W$_{2}$SiGe$_{3}$ [#5] | MACE-MPA-0 (machine-learned potential) | volume: 14.7 Å³ per atom
Zn$_{3}$Hg$_{2}$Se$_{4}$Te [#160], (0001) in-plane biaxial strain of +1% | Hartree-Fock | volume: 29.4 Å³ per atom
spinel titanium disulfide, (110) in-plane biaxial strain of -1.5% | PET-MAD-S 1.6+D3(BJ) (machine-learned potential) | volume: 18.6 Å³ per atom [measured: unstrained TiS2 (C2/m): volume 39.12 Å³/atom (diffraction)]
Ta$_{4}$ZrHf [#216] | BEEF-vdW | volume: 20.3 Å³ per atom
Zn$_{5}$MgS$_{2}$Se$_{2}$Te$_{2}$ [#1] | r2SCAN meta-GGA | volume: 24.0 Å³ per atom
Sn$_{3}$Ge$_{8}$Si [#156] | GFN1-xTB (tight binding) | volume: 25.9 Å³ per atom
Ba$_{2}$GeAl [#160] | r2SCAN meta-GGA | volume: 39.2 Å³ per atom
SnGeAs$_{2}$ [#8] | optB88-vdW | volume: 27.1 Å³ per atom
beta-YAl3 [R-3m] | mBEEF | volume: 19.3 Å³ per atom
orthorhombic platinum silicide, -2% axial strain in the [001] direction | mBEEF | volume: 14.5 Å³ per atom [measured: unstrained PtSi (Pnma): volume 14.79 Å³/atom (diffraction)]
K2CdThTe2S2 [P2/m] | r2SCAN+D4 | volume: 31.8 Å³ per atom
KP$_{3}$ [#140] | DFT (PBEsol) | volume: 29.0 Å³ per atom
Cd$_{4}$MgS$_{2}$Se$_{3}$ [#160] | HSE06 hybrid DFT | volume: 27.0 Å³ per atom
InCdTlCl$_{6}$ [#149] | HSE06 hybrid DFT | volume: 31.4 Å³ per atom
SrAgAs [P63/mmc] | r2SCAN meta-GGA | volume: 24.9 Å³ per atom [measured: volume 24.55 Å³/atom (diffraction)]
GaB$_{2}$P$_{3}$ [#156] | HSE06 hybrid DFT | volume: 14.2 Å³ per atom
H$_{2}$Sb$_{2}$ZrO$_{6}$ [#164] | HSE06+D3 | volume: 16.0 Å³ per atom
ZnAg$_{2}$SiO$_{4}$ [#7] | r2SCAN meta-GGA | volume: 13.0 Å³ per atom [measured: volume 12.98 Å³/atom (diffraction)]
YSc3In2N6 [P3m1], +4.5% biaxial strain in the (10-10) plane | DFT (PBEsol) | volume: 12.9 Å³ per atom
SrBaCl$_{4}$ [#123] | r2SCAN meta-GGA | volume: 30.7 Å³ per atom
AgCNS [#58], (001) in-plane biaxial strain of -1.5% | DFT-LDA | volume: 18.2 Å³ per atom [measured: unstrained AgCNS (Pnnm): volume 20.16 Å³/atom (diffraction)]
AuCdAlTe3 [Cm] | GAM | volume: 34.7 Å³ per atom
CuAgPt [#107] | HISS+SOC | volume: 14.7 Å³ per atom
ZnCd$_{3}$Te$_{4}$ [#115] | PET-MAD-S 1.6 (machine-learned potential) | volume: 33.4 Å³ per atom
B19 TiAu [Pmma], +1% biaxial strain in the (001) plane | rVV10 | volume: 17.7 Å³ per atom [measured: unstrained TiAu (Pm-3m): volume 17.23 Å³/atom (diffraction)]
Sr3Al2MoO9 [P-3m1] | r2SCAN+D3(BJ)-ATM | volume: 11.2 Å³ per atom
Sc$_{2}$CdO [#160] | MACE-MPA-0 (machine-learned potential) | volume: 17.0 Å³ per atom
Mo2WTaP4 [Fmm2] | DFT (PBEsol) | volume: 14.5 Å³ per atom
Ir$_{2}$Ti$_{2}$Ba [#139] | optB88-vdW | volume: 21.6 Å³ per atom
CdAgZr$_{2}$ [#123] | AM05 | volume: 19.7 Å³ per atom
gamma-silicon nitride [#227], +0.8% axial strain in the [001] direction | DFT-LDA | volume: 8.2 Å³ per atom [measured: unstrained Si3N4 (P63/m): volume 10.39 Å³/atom (200 K, diffraction)]
NiTiSi$_{4}$ [#166], -0.75% axial strain in the [11-20] direction | HSE06 hybrid DFT | volume: 14.4 Å³ per atom